{"compound": "InGa₃NAs₃", "space_group": "Pm, #6", "system": "neutral In vacancy (VIn), 32-atom host supercell, chemical potentials taken from the elemental phases", "method": "PET-MAD-S 1.6 (machine-learned potential)", "defect formation energy [eV]": 2.2}
{"compound": "TaS₂ (tantalum disulphide)", "space_group": "R3̄m, #166", "system": "substitutional Bi impurity at the Ta site (BiTa), 1-in-8 replacement", "method": "PET-OMat-S (machine-learned potential)", "remark": "doubtful: it includes the strain energy of another functional's geometry", "energy of substitution [eV]": 3.9}
{"compound": "Ca₂TiRh₄As₃", "space_group": "P4̄m2, #115", "system": "neutral Rh self-interstitial (Rhᵢ), 30-atom host supercell, chemical potentials taken from the elemental phases", "method": "hybrid DFT (HSE06)", "remark": "doubtful: it includes the strain energy of another functional's geometry", "defect formation energy [eV]": 0.9}
{"compound": "CaRu₂CP(100) slab", "space_group": "Cmcm, #63", "system": "thickness t = 3.8 Å", "method": "DFT (r2SCAN)", "surface energy σ [J/m2]": 1.6}
{"compound": "BS2", "space_group": "P21/c", "system": "Te substituting for S (site 2 of 4), 3.12% Te", "method": "HISS+SOC", "calculated largest gap near EF [eV]": 3.291, "calculated electronic gap between occupied and empty levels [eV]": 3.291}
{"compound": "CdTe (cadmium(II) telluride)", "space_group": "Pnma, #62", "system": "(001) face, thickness t = 11.5 Å", "experimental value": "CdTe (F-43m): electron affinity = 4.28 eV", "method": "DFT (r2SCAN)", "electron affinity [eV]": 4.0}
{"compound": "L12 Pt3In", "space_group": "Pm-3m", "system": "(111) surface, 4.6 Å film", "method": "DFT (r2SCAN)", "work function [eV]": 5.0}
{"compound": "MoCoGa", "space_group": "F4̄3m, #216", "method": "HISS", "calculated largest gap near EF [eV]": 0.638, "calculated electronic gap between occupied and empty levels [eV]": 0.638}
{"compound": "Rh₄Al(110) slab", "space_group": "I4/m, #87", "system": "thickness t = 16.9 Å", "method": "DFT (r2SCAN)", "calculated VBM–CBM gap [eV]": 0.0}
{"compound": "Zr₂Mo₂C₃", "space_group": "R3m, #160", "method": "r2SCAN+SOC", "calculated VBM–CBM gap [eV]": 0.0}
{"compound": "Sc4Cu3AgO8", "space_group": "R-3m", "method": "hybrid DFT (HSE06)", "ΔEf [eV/atom]": -2.5}
{"compound": "MgZnAl4O8", "space_group": "R3m", "system": "neutral Zn vacancy, 56-atom cell", "method": "DFT (PBEsol)", "total magnetic moment per cell [μ_B]": 2.001, "largest on-site spin moment [μ_B]": 0.186}
{"compound": "FeCo₃Ga₂", "space_group": "P4/mmm, #123", "method": "PET-OMat-S (machine-learned potential)", "remark": "without LO-TO splitting", "ω_max(Γ) [cm-1]": 279}
{"compound": "HfFeGe(001) slab", "space_group": "P4/nmm, #129", "system": "thickness t = 12.4 Å", "method": "DFT (LDA)", "electronic density of states near the Fermi level (within about 0.2 eV) [states/eV per atom]": 0.377}
{"compound": "V₇Ge(100) slab", "space_group": "I4/mmm, #139", "system": "thickness t = 10.5 Å", "method": "DFT (PBEsol)", "surface energy σ [J/m2]": 2.6}
{"compound": "Mg5Zn", "space_group": "R32", "system": "(10-10) surface, 9.2 Å film", "method": "DFT (r2SCAN)", "work function [eV]": 3.7}
{"compound": "BaTiO₃ (barium metatitanate)", "space_group": "C222₁, #20", "system": "substitutional H impurity at the O site (HO) (site 5 of 5), 1-in-18 replacement", "experimental value": "undoped BaTiO3 (tetragonal, P4mm): band gap = 3.3 eV", "method": "hybrid DFT (HSE06)", "calculated largest gap near EF [eV]": 3.409, "calculated electronic gap between occupied and empty levels [eV]": 0.000}
{"compound": "GaP", "space_group": "P42/mnm", "experimental value": "GaP (F-43m): formation enthalpy = -101 kJ/mol", "method": "DFT (PBEsol)", "ΔEf [eV/atom]": -0.3}
{"compound": "ZrAu₂", "system": "thin (100)-oriented layer, ~7 Å thick", "method": "DFT (r2SCAN)", "work function [eV]": 4.1}
{"compound": "ordered HfGe₀.₅Si₀.₅O₄", "space_group": "Cmmm, #65", "method": "hybrid DFT (HSE06)", "calculated largest gap near EF [eV]": 3.301, "calculated electronic gap between occupied and empty levels [eV]": 3.301}
{"compound": "In₃Ga₂AlN₆", "space_group": "P2, #3", "system": "neutral N vacancy (VN) (next to 2 Ga and 2 In), calculated in a cell of 24 atoms", "method": "optPBE-vdW", "remark": "doubtful", "total magnetic moment per cell [μ_B]": 0.333, "largest on-site spin moment [μ_B]": 0.030}
{"compound": "Pt₂Au", "system": "thin (0001)-oriented layer, around 14 Å thick, {111} surface in the parent cubic setting", "method": "r2SCAN+SOC", "calculated VBM–CBM gap [eV]": 0.0}
{"compound": "L21 FeCo₂Ge", "system": "substitutional Mg impurity at the Fe site (MgFe), 1-in-8 replacement", "method": "r2SCAN+rVV10", "energy of substitution [eV]": 0.2}
{"compound": "Mg14SiSb", "space_group": "P-6m2", "system": "neutral O interstitial, 32-atom cell, from the pure elements", "method": "r2SCAN+rVV10", "remark": "doubtful: it includes the strain energy of another functional's geometry", "defect formation energy [eV]": -4.9}
{"compound": "Mg₂Cd₃HgS₆", "space_group": "Cm, #8", "system": "substitutional Sb impurity at the S site (SbS) (next to 3 Cd and 1 Mg), 1-in-18 replacement", "method": "r2SCAN+rVV10", "total magnetic moment per cell [μ_B]": 1, "largest on-site spin moment [μ_B]": 0.305}
{"compound": "Cs3HSe2O8", "space_group": "C2/m", "system": "K substituting for Cs (9-fold site), 1 in 6", "method": "PET-OMAD-S+D3(BJ) (machine-learned potential)", "energy of substitution [eV]": 0.3}
{"compound": "Y₂Rh₃Sn₅", "space_group": "P2₁, #4", "system": "substitutional Al impurity at the Sn site (AlSn) (site 5 of 5), 1-in-20 replacement", "method": "DFT (r2SCAN)", "energy of substitution [eV]": 0.1}
{"compound": "ordered SrNi₂Ge₀.₅Si₀.₅", "space_group": "P3̄m1, #164", "method": "MS-PBEl", "electronic density of states near the Fermi level (within about 0.4 eV) [states/eV per atom]": 0.570}
{"compound": "Sc₅GeS₄(001) slab", "space_group": "I4/m, #87", "system": "thickness t = 10.4 Å", "method": "optB86b-vdW", "remark": "doubtful: it includes the strain energy of another functional's geometry", "surface energy σ [J/m2]": 0.8}
{"compound": "L12 Ni₃In", "method": "PBEsol+DMFT", "highest long-lived on-site d-electron moment in the paramagnetic (PM) phase [μ_B]": 0.196, "maximum instantaneous local moment of a d shell [μ_B]": 0.999}
{"compound": "Co₂Pt", "system": "thin (110)-oriented layer, ~7 Å thick ({100} of the parent cubic lattice), outermost Co replaced by Ni", "method": "PBEsol+SOC", "electronic density of states near the Fermi level (within about 0.2 eV) [states/eV per atom]": 1.387, "largest on-site spin moment [μ_B]": 1.790, "maximum absolute local orbital moment [μ_B]": 0.114}
{"compound": "RbLaS₂(112̄0) slab", "space_group": "R3̄m, #166", "system": "thickness t = 8.5 Å", "method": "WC", "ionization energy [eV]": 4.0}